Simulation summary

In5GaSe6, sheet, -1.5% biaxial strain in its plane / GLLB-SC / computed energy gap: 2.92 eV
MoSSe [P6_3mc, hexagonal] / HSE06@PBE / computed energy gap: 1.11 eV; vs experiment: MoSSe (P3m1): optical gap 1.78 eV (film, 1 layer, 0 K, photoluminescence of the neutral exciton)
Mg14HfSn [Amm2] / MS2 / computed energy gap: 0.00 eV
cinnabar-type HgSe [P3221], +2.25% biaxial strain in the (0001) plane, other dimensions held / HSEsol / computed energy gap: 1.31 eV; vs experiment: unstrained HgSe (F-43m): band gap 0.0 eV (zero-gap material)
MgTe [F-43m, cubic] / PBE+D3 / computed energy gap: 1.96 eV; vs experiment: band gap 3.4 eV (zincblende, direct, low temperature)
ordered Cd0.125Zn0.875Te [R3m, rhombohedral], +2% biaxial strain in the (0001) plane, other dimensions held / r2SCAN / computed energy gap: 1.24 eV
epsilon-Bi2O3, -0.5% biaxial strain in the (100) plane / PBEsol / computed energy gap: 2.22 eV; vs experiment: unstrained Bi2O3 (α, monoclinic, P21/c): band gap 2.85 eV
NaH2As3O9 [P-1, triclinic] / r2SCAN / computed energy gap: 3.65 eV
wurtzite AlN [P63mc], on the lattice of GaN / PBEsol0 / computed energy gap: 5.28 eV; vs experiment: unstrained AlN (wurtzite, P63mc): band gap 6.2 eV (300 K, direct)
HfCoNiSi2 [I-4m2, tetragonal], +1.5% biaxial strain in the (100) plane / LDA / computed energy gap: 0.00 eV
Si5Ge3Sn2 [R3m], at 1 GPa / PBEsol / computed energy gap: 0.00 eV
Mg2CrSeO8 [Amm2, orthorhombic] / LDA / computed energy gap: 2.57 eV
CdB2HfO6 [R-3, rhombohedral], +1.6% biaxial strain in the (0001) plane / HSE06@PBE / computed energy gap: 5.58 eV
scheelite-type HfGeO4 / PBE / computed energy gap: 4.13 eV
argutite (GeO2), +2.25% shear strain between [100] and [001] / PBE0@PBE / computed energy gap: 4.17 eV; vs experiment: unstrained GeO2 (rutile, P42/mnm): band gap 4.68 eV
defect chalcopyrite HgAl2Se4 [I-4, tetragonal] / WC / computed energy gap: 1.41 eV